Simulation summary

Mn2NiPdAl4 (Pmmm, #47), superlattice period 1 + 1
functional: DFT (LDA)
cell volume per atom: 12.3 Å^3/atom

scheelite-type YTaO4
functional: DFT-r2SCAN
cell volume per atom: 12.4 Å^3/atom
experimental value: YTaO4 (P2/c): volume = 12.22 Å³/atom (diffraction)

AgGa3AsPSe2 (Pmm2, #25), superlattice period 3 + 3
functional: PET-MAD-S 1.6 (machine-learned potential)
cell volume per atom: 23.2 Å^3/atom

LiBS2 (I-42d, #122)
functional: DFT-r2SCAN
cell volume per atom: 14.7 Å^3/atom